Simulation summary

Q: What does PET-OMAD-S (machine-learned potential) give for W2SeO9 (space group Cmmm)?
A: The bulk modulus K is 163 GPa.

Q: What does DFT-PBEsol give for Ag2KI3 (space group Cmcm)?
A: The bulk modulus K is 14 GPa.

Q: What does SevenNet-l3i5 (machine-learned potential) give for TiZrMg2O6 (space group P4/mmm)?
A: The bulk modulus K is 169 GPa.

In the lab, unstrained NaBr (Fm-3m) shows a bulk modulus of 19.9 GPa (298 K).
Q: What does DFT-PBEsol give for NaBr (space group Fm-3m) (on the lattice of AgBr)?
A: The bulk modulus K is 38 GPa.

Task: estimate the PET-OMAD-S (machine-learned potential) result for ZrTiGe2 (space group P4/mmm).
Answer: bulk modulus K 114 GPa

Q: What does MACE-MPA-0 (machine-learned potential) give for Al3Ta2C4 (space group P63/mmc)?
A: The bulk modulus K is 236 GPa.

Q: What does DFT-PBE give for TiSiC2 (space group P3m1)?
A: The bulk modulus K is 180 GPa.

Task: estimate the PET-MAD-S 1.6 (machine-learned potential) result for AlInScN3 (space group P3m1).
Answer: bulk modulus K 218 GPa

Task: estimate the DFT (LDA) result for AgAu3 (space group Pm-3m) (on the lattice of Au3Zn).
Answer: bulk modulus K 217 GPa

As measured, TiPbO3 (tetragonal perovskite, P4mm) has a bulk modulus of 82.4 GPa (298 K, Birch-Murnaghan fit with K0' fixed at 4, high-pressure X-ray diffraction).
Task: estimate the DFT-PBEsol result for cubic TiPbO3 (space group Pm-3m).
Answer: bulk modulus K 190 GPa

Task: estimate the PET-OMat-S (machine-learned potential) result for Hf3CN2 (space group Cmcm).
Answer: bulk modulus K 249 GPa

Q: What does r2SCAN+D4 give for Na3SI (space group Pm-3m)?
A: The bulk modulus K is 21 GPa.

In experiments on ScN (Fm-3m), the bulk modulus is 221 GPa (powder, synchrotron XRD in a diamond anvil cell to 53.9 GPa).
Task: estimate the DFT (LDA) result for ScN (space group P63/mmc).
Answer: bulk modulus K 183 GPa

Q: What does EAM (force field) give for Cu5Pt (space group P-3m1)?
A: The bulk modulus K is 138 GPa.

Q: What does DFT (LDA) give for AlInNSb (space group R3m)?
A: The bulk modulus K is 76 GPa.

Task: estimate the DFT (LDA) result for ordered InSe0.5S0.5 (space group P-6m2).
Answer: bulk modulus K 32 GPa

Q: What does MACE-MPA-0 (machine-learned potential) give for Hf5NbC3N3 (space group P3m1)?
A: The bulk modulus K is 269 GPa.

Task: estimate the DFT-PBEsol result for Ti2ZrN3 (space group I4/mmm).
Answer: bulk modulus K 276 GPa

Task: estimate the DFT (r2SCAN) result for Al2GaInSb4 (space group Pmm2).
Answer: bulk modulus K 52 GPa

Q: What does PET-MAD-S 1.6 (machine-learned potential) give for TaVSi2 (space group Pmmm)?
A: The bulk modulus K is 162 GPa.

Q: What does DFT-PBE give for Al2PN (space group P-4m2) (on the lattice of Ga2PN) (remark: doubtful: differences from other cells or methods may come from unequal k-meshes, smearings or other settings)?
A: The bulk modulus K is 92 GPa.

Q: What does CHGNet 0.3.0 (machine-learned potential) give for WRuO5 (space group Amm2)?
A: The bulk modulus K is 170 GPa.

Task: estimate the DFT-PBEsol result for vacancy-ordered double perovskite WCs2Cl6.
Answer: bulk modulus K 12 GPa

Task: estimate the DFT (LDA) result for TiMoS4 (space group P-6m2).
Answer: bulk modulus K 64 GPa